DFT results

Within DFT (r2SCAN), PdNb₇Zr₈C₁₆ (P-1, no. 2) is found to have a mass density of 7.21 g/cc, an energy relative to competing phases of 124 meV per atom, a cohesive energy of 7.46 eV atom⁻¹ and an electronic DOS g(EF) of 0.37 per eV per atom. Within DFT (r2SCAN), Sn₅Pt₃Ca₂ (Pnma, no. 62) is found to have a mass density of 9.49 g/cc, an energy relative to competing phases of -35 meV per atom, a cohesive energy of 4.52 eV atom⁻¹ and an electronic DOS g(EF) of 0.26 per eV per atom. CrV₆Si(211) surface (Pm-3, no. 200) was studied in DFT (r2SCAN), where its vacuum work function equals 4.1 eV. Al₂Ag₂SeS₃(001) surface (C2, no. 5) was studied in r2SCAN+rVV10, where its surface energy per unit area equals 0.6 J m-2. Interstitial Ar in ordered Hg₀.₇₅Zn₀.₂₅Se (I-42m, no. 121) was studied in r2SCAN+rVV10, where its V(host + one Ar atom) − V(host) equals 18.2 Å³ and its change in total magnetic moment of the cell on adding one Ar atom equals 0.00 Bohr magnetons. Within DFT (r2SCAN), LaSiBO₅ (P3₁, no. 144) is found to have a bulk modulus of 149 GPa. Mn₂WB (Cmcm, no. 63) was studied in r2SCAN+rVV10, where its total magnetic moment per atom equals 0.0 μ_B/atom. Within r2SCAN+U, zircon VGdO₄ is found to have a μ_0M_s of 0.00 T and an energetic preference for ferromagnetism over the lowest-lying alternative ordering of -1 meV per magnetic atom. Within r2SCAN+rVV10, Sb₂Te₃ (C2/m, no. 12) is found to have a total magnetic moment per atom of 0.0 μ_B/atom. Cr₂PrLaO₆ (Pmc2₁, no. 26) was studied in r2SCAN+rVV10, where its electron density-of-states effective mass equals 2.98 m_e, its density of states effective mass of holes mdh equals 9.01 m_e, its smallest splitting between the lowest and next conduction bands near the conduction band minimum equals 0.00 eV, its smallest principal value of the conduction-band effective mass tensor equals 0.70 m_e, its electron effective mass in the heaviest direction equals 1.40 m_e and its energy of the lowest opposite-spin conduction state above the conduction band minimum equals 0.00 eV. Ru₁₅MgC₆₄O₆₄ (C2/m, no. 12) was studied in hybrid DFT (HSE06), where its theoretical energy band gap equals 1.9 eV. Within DFT (r2SCAN), Pt₁₀Mg₅Si₁₆ (F-43m, no. 216) is found to have a formation enthalpy of -0.6 eV atom⁻¹. AuLa (Cmcm, no. 63) was studied in r2SCAN+rVV10, where its rigidity modulus equals 18 GPa and its Young's modulus (Y) equals 51 GPa. ErSmO₃ (Pnma, no. 62) was studied in hybrid DFT (HSE06) (remark: 4f levels left out), where its theoretical energy band gap equals 6.3 eV. orthorhombic TiCaO₃ was studied in DFT (r2SCAN), where its hole polaron level above the VBM equals 1.34 eV and its hole self-trapping energy equals 0.48 eV. CuNaTe₂ (P2₁/c, no. 14) was studied in DFT (r2SCAN), where its bulk modulus equals 23 GPa. Within r2SCAN, from the Fermi surface, Mg2TiRh3 (P-3m1) is found to have a mean plasma energy ħω_p of 4.78 eV. AgPd₃(114) surface (I4/mmm, no. 139) was studied in DFT (r2SCAN), where its vacuum work function equals 5.0 eV. VPtO₄ (Cmmm, no. 65) was studied in hybrid DFT (HSE06), where its formation enthalpy equals -1.6 eV atom⁻¹. The (001) surface of Ca2InN (Cmcm) was studied in DFT (r2SCAN) (remark: on (001), next to Ca and N), where its final-state energy for N₂ dissociation onto adjacent sites (r2SCAN) equals 0.96 eV. Within a search for hops corrected in HSE06 (with a learned potential, which alone relaxed some or all structures), beta-Zr₂N₂S (ion: Cu, by: interstitial, directions: 1) is found to have a copper interstitial migration energy along the most favorable pathway (HSE06) of 2.183 eV. Within GW (G0W0@r2SCAN), CdBeGe₂As₄ (I-4, no. 82) (start: r²SCAN) is found to have a theoretical energy band gap of 1.1 eV. Within an optimally tuned hybrid, P₄O₈ (C2/c, no. 15) is found to have a theoretical energy band gap of 7.7 eV. Within DFT (r2SCAN), In₃Co₂Ti₃ (P-62m, no. 189) is found to have a rigidity modulus of 73 GPa and a Young's modulus (Y) of 183 GPa. In₂MgSe₂S₂ (R-3m, no. 166) was studied in hybrid DFT (HSE06), where its theoretical smallest valence-to-conduction band separation at the same k-point equals 2.13 eV and its theoretical SOC-corrected band gap equals 2.08 eV. Cu₄Hf₃Si₄(121) surface (Immm, no. 71) was studied in RPBE, where its RPBE molecular adsorption energy of H₂ equals -0.25 eV. ordered CdTe₀.₂Se₀.₈ (P3m1, no. 156) was studied in r2SCANh, where its theoretical energy band gap equals 1.0 eV. In experiments on CdTe0.2Se0.8 (alloy, P63mc), the band gap is 1.56 eV (film, optical absorption). Within DFT (r2SCAN), Re₂NiBa₄O₁₂ (R3m, no. 160) is found to have a volume of 14 Å^3/atom. NbTa₂C₃ (P-3m1, no. 164) was studied in DFT (r2SCAN), where its bulk modulus equals 330 GPa. ZnCu₂SiTe₄ (I-4, no. 82) was studied in HSE06+D3, where its theoretical smallest valence-to-conduction band separation at the same k-point equals 1.71 eV, its theoretical SOC-corrected band gap equals 1.23 eV, its mass density equals 5.94 g/cc and its energy relative to competing phases equals -10 meV per atom. Experiment gives ZnCu2SiTe4 (stannite, I-42m) a band gap of 1.47 eV (300 K, direct) and a density of 5.77 g/cm³ (300 K, X-ray). Experiment gives ZnCu2SiTe4 (tetragonal, I-42m) a band gap of 1.47 eV. Mn₂LaCa₃O₈(100) surface (Amm2, no. 38) was studied in DFT (r2SCAN), where its surface energy per unit area equals 1.1 J m-2. ScCaH₅ (C2/c, no. 15) was studied in DFT (r2SCAN), where its volume equals 10 Å^3/atom.